Simulation summary

crystal & symmetry & system & experiment & functional & remark & electron affinity χ [eV] \\
\hline
GeS & P63mc & sheet, 3 layers & GeS (Pnma): electron affinity 4.11 eV (photoemission ionisation energy minus band gap) & DFT (LDA) & doubtful: the smearing may have much effect on the result & 5.42 \\
MgZn$_{2}$Te$_{3}$ & #9 & (010) surface, d$_{slab}$ = 6.6 Å & - & DFT-r2SCAN & - & 3.28 \\
ScBiTe$_{3}$ & - & neutral Sc antisite on the Bi site in a sheet, supercell size: 35 atoms & - & DFT-PBEsol & doubtful & 4.59 \\
Hf$_{2}$TiS$_{5}$Se & - & nanosheet & - & r2SCAN+D3(BJ)-ATM & - & 5.52 \\
YBO2Se & Cmc21 & (100) surface, 11.2 Å film & - & vdW-DF & - & 2.44 \\
Ga3BNAs3 & Cm & (010) surface, 9.1 Å film & - & r2SCAN+rVV10 & - & 4.31 \\
In$_{8}$TeS$_{2}$Se$_{5}$ & - & nanosheet & - & DFT (LDA) & doubtful & 4.64 \\
Ga$_{4}$AlN$_{2}$P$_{3}$ & #160 & (11$\bar{2}$0) surface, d$_{slab}$ = 5.4 Å & - & optB88-vdW & - & 4.66 \\
SnO$_{2}$ & #227 & (001) surface, d$_{slab}$ = 8.9 Å & SnO2 (P42/mnm): electron affinity 4.8 eV & HSE06@PBE & - & 4.88 \\
TlFeSe$_{2}$ & #12 & (100) surface, d$_{slab}$ = 5.1 Å & - & DFT-HSE06 & doubtful & 4.47 \\
GaAl$_{2}$AsSb$_{2}$ & #8 & (010) surface, d$_{slab}$ = 6.4 Å & - & DFT-HSE06 & - & 4.71 \\
4H-AgI & - & nanosheet, 4-layer & - & HSE06+D3 & - & 3.62 \\
PbFI & #129 & nanosheet, 2-layer & - & DFT-HSE06 & - & 4.07 \\
In$_{4}$S$_{3}$Se$_{3}$ & #6 & nanosheet, 1 ML & - & r2SCAN+D3(BJ) & doubtful & 4.40 \\
GeP & #160 & nanosheet, 2-layer & - & r2SCAN+D3(BJ) & doubtful & 4.48 \\
Ba$_{4}$SbBr$_{5}$ & #12 & (110) surface, d$_{slab}$ = 19.0 Å & - & DFT (LDA) & - & 2.80 \\
TiSnPt2Se8 & - & sheet & - & DFT-PBEsol & - & 4.75 \\
HfTi2SiO8 & Imm2 & (100) surface, 9.6 Å film & - & DFT (LDA) & - & 6.37 \\
BaMnP2Se8 & P-3 & (10-10) surface, 10.5 Å film & - & r2SCAN+rVV10 & - & 5.58 \\
Mg$_{2}$CdZnTe$_{4}$ & #160 & (11$\bar{2}$0) surface, d$_{slab}$ = 6.7 Å & - & DFT-r2SCAN & - & 3.35 \\
RaBe$_{2}$P$_{2}$ & #139 & (100) surface, d$_{slab}$ = 5.6 Å & - & DFT-r2SCAN & - & 3.59 \\
InAl$_{3}$N$_{4}$ & #160 & (11$\bar{2}$0) surface, d$_{slab}$ = 6.4 Å & - & DFT (LDA) & - & 4.25 \\
LaCO & #12 & (010) surface, d$_{slab}$ = 7.9 Å & - & optB88-vdW & - & 1.81 \\
CaAuSb & #186 & (10$\bar{1}$0) surface, d$_{slab}$ = 8.1 Å & - & SG4 & - & 3.72 \\
Mg$_{2}$STe & #122 & (110) surface, d$_{slab}$ = 10.7 Å & - & MS1 & - & 2.77 \\
Al$_{2}$CO & #122 & (110) surface, d$_{slab}$ = 6.2 Å & - & GAM & - & 3.75 \\
SrAgBiSe$_{3}$ & #11 & (010) surface, d$_{slab}$ = 8.4 Å & - & DFT (LDA) & - & 4.14 \\
In4AlP4As & I-4m2 & (100) surface, 8.3 Å film & - & DFT-HSE06 & - & 3.80 \\
Si2CSn & Fmm2 & (100) surface, 9.2 Å film & - & DFT-PBEsol & - & 4.22 \\
RbTlI$_{2}$ & #160 & (11$\bar{2}$0) surface, d$_{slab}$ = 14.7 Å & - & DFT-PBEsol & - & 2.28 \\
Y2CF2 & - & (11-20) film, about 7 Å thick (on the ordered crystal's own axes), with Sc for the outermost Y & - & N12 & - & 2.00 \\
In3Al2P3As2 & Imm2 & (100) surface, 8.2 Å film & - & DFT-r2SCAN & - & 3.94 \\